Calculated properties

According to MACE-MPA-0 (machine-learned potential), Zn₃Au (Pm3̄m) has a bulk modulus of 92 GPa. At the AM05 level, orthorhombic WP (+1.5% equibiaxial strain in (001)) shows a calculated band gap of 0.00 eV. Experimentally, unstrained WP (Pnma) has a band gap of 0 eV (a metal, no gap). At the LAK level, an isolated sheet of WSeTe shows an electron affinity of 3.59 eV. At the rigid-ion Morse (force field) level, delafossite CuAlO2 (R-3m) (-1.6% biaxial strain in the (0001) plane) shows an energy relative to the unstrained cell of 6.368 meV/atom and a mean in-plane stress, positive in tension of -6.708 GPa. At the GGA-PBE level, Al₂CuRh (P4/mmm) (+2% equibiaxial strain in (001)) shows a density of states within about 0.2 eV of the Fermi level of 0.372 states/eV per atom, a mean Fermi velocity of 6.024 10⁵ m/s, an energy relative to the unstrained cell of 5.563 meV/atom and a mean in-plane stress, positive in tension of 3.095 GPa. At the GGA-PBEsol level, BeZnS2 (P3m1) (remark: without LO-TO splitting) shows a highest zone-center phonon of 565 cm-1. According to DFT-LDA, MoWP₂Cl₂ (P6̄m2) (remark: doubtful: it includes the strain energy of another functional's geometry) has a formation energy of -0.19 eV/atom. According to GGA-PBE, Hg₅Se₂Te₃ (R3m) ((001)-plane biaxial strain: +3%, cell clamped out of plane) has a lowest optical phonon at the zone centre (negative if imaginary) of 16.07 cm⁻¹. According to PBE0@PBE, YLaO₃ (P3m1) ((0001)-plane biaxial strain: +3%, cell clamped out of plane) has a calculated band gap of 6.48 eV. According to GGA-PBE, Al₄NiCoRu₂ (R3̄m) (+1.2% uniaxial deformation along [0001]) has a density of states within about 0.2 eV of the Fermi level of 0.219 states/eV per atom, an energy relative to the unstrained cell of 1.622 meV/atom and a uniaxial stress, positive in tension of 3.423 GPa. At the GGA-PBE level, PbSi₂Ge₃ (C222) shows a volume of 25.1 Å³/atom. At the GGA-PBE level, HfSiGe₂ (R3m) (remark: doubtful: so small a gap may close between the k-points) shows a calculated band gap of 0.08 eV. At the rev-vdW-DF2 level, BN (Fmm2) (+1.2% uniaxial deformation along [100]) shows a volume of 9.0 Å³/atom. Experiment gives unstrained BN (F-43m) a volume of 5.91 Å³/atom (diffraction). At the PET-OMat-S (machine-learned potential) level, orthorhombic MgSiN₂ (+1% uniaxial deformation along [100]) shows a volume of 10.9 Å³/atom. At the PET-OMat-S (machine-learned potential) level, Pt₂GeSi (Pmc2₁) (+2% equibiaxial strain in (001)) shows an energy relative to the unstrained cell of 5.316 meV/atom and a mean in-plane stress, positive in tension of 2.532 GPa. According to PBE+U, Rb2PdNi3O6 (C2/m) has a largest spin moment on one atom of 1.740 μB. According to GGA-PBE, TiZrSi₂ (Pmn2₁) (-3% uniaxial deformation along [100]) has a density of states within about 0.2 eV of the Fermi level of 0.320 states/eV per atom, an energy relative to the unstrained cell of 9.097 meV/atom and a uniaxial stress, positive in tension of -5.864 GPa. According to MACE-MPA-0 (machine-learned potential), MnCs₂Te₂ (Ibam) has a volume of 44.9 Å³/atom. Measurements on it find a volume of 43.20 Å³/atom (diffraction). According to GFN1-xTB (tight binding), Ge₅C (P6̄2m) (+2% equibiaxial strain in (0001)) has a volume of 20.3 Å³/atom. At the rVV10 level, SnGe₄SeTe₄ (R3m) shows a lattice constant a of 4.277 Å, a lattice constant c of 55.54 Å, a density of 5.654 g/cm³, a mean distance to the nearest neighbour of 2.878 Å, a shortest distance from Se to its first shell of neighbours of 2.870 Å and a longest distance from Se to its first shell of neighbours of 3.209 Å. At the DFT-LDA level, alpha-SnO (remark: without LO-TO splitting) shows a highest zone-center phonon of 472 cm-1. According to rev-vdW-DF2, SnSiC2 (P-6m2) has an elastic constant C13 of 7.65 GPa, an elastic constant C33 of 25.91 GPa, an elastic constant C44 of 6.06 GPa and a Poisson's ratio (Hill average) of 0.296. According to GGA-PBE, Cu₁₇Pd₄Mn₇ (P4mm) has a volume of 13.2 Å³/atom. According to DFT-LDA, LiSbO₂ (Pmma) (+1% equibiaxial strain in (001)) (remark: doubtful: it relaxed to a cell whose proportions differ from the given one's by over 8%) has a calculated smallest direct gap of 1.847 eV.